First-principles data

crystal & space group & system & experiment & theory & remark & result \\
\hline
rhombohedral AlScO$_{3}$ & #155 & fixed InAlO$_{3}$ cell & - & DFT-PBEsol & - & theoretical smallest direct gap 4.143 eV \\
orthorhombic FeLiPO$_{4}$ & #62 & uniaxial [100] strain of +1% & unstrained FeLiPO4 (Pnma): volume 10.39 Å³/atom (293 K, diffraction) & PET-OMat-S (machine-learned potential) & not the ground state & volume 10.8 Å³ per atom \\
rhombohedral TiSiC$_{2}$ & #160 & uniaxial [0001] strain of +1.6% & - & PET-OMAD-S (machine-learned potential) & - & volume 11.7 Å³ per atom \\
trigonal Al$_{3}$InN$_{3}$As & #156 & - & - & DFT-PBE & - & density 4.436 g/cm³; mean distance to the nearest neighbour 2.013 Å; lattice constant a 3.415 Å; lattice constant c 11.59 Å; mean distance from the Al site to its first shell of neighbours 1.991 Å \\
trigonal PtVHfSe$_{6}$ & #156 & - & - & PBE+D3(BJ) & - & net moment 0.13 μB per atom \\
monoclinic VPtSe4 & No. 10 & - & - & WC & - & net moment 0.21 μB per atom \\
monoclinic ordered WS$_{1.75}$Se$_{0.25}$ & #6 & uniaxial [010] strain of -1% & - & PBE+D3(BJ) & - & longest distance from Se to its first shell of neighbours 2.532 Å; mean transverse strain 0.164 % \\
tetragonal PbCsBrCl$_{2}$ & #123 & -1% isotropic strain within the (100) plane & unstrained PbCsBrCl2 (alloy, Pnma): band gap 2.88 eV & GLLB-SC & - & theoretical band gap 3.00 eV \\
delafossite InCuO$_{2}$ & - & +0.75% isotropic strain within the (11-20) plane & unstrained InCuO2 (R-3m): volume 13.60 Å³/atom (diffraction) & DFT-PBEsol & - & volume 13.7 Å³ per atom \\
LiGaTe2 & R-3m & on the lattice of InGaTe2 & - & PW91 & - & density of states within about 0.2 eV of the Fermi level 0.473 states/eV per atom; mean Fermi velocity 3.546 10⁵ m/s \\
hexagonal ReMoTe$_{4}$ & #187 & - & - & revPBE & - & density of states within about 0.2 eV of the Fermi level 0.638 states/eV per atom \\
SnSi2Ge3 & I-4m2 & - & - & MACE-MPA-0 (machine-learned potential) & - & bulk modulus 64 GPa \\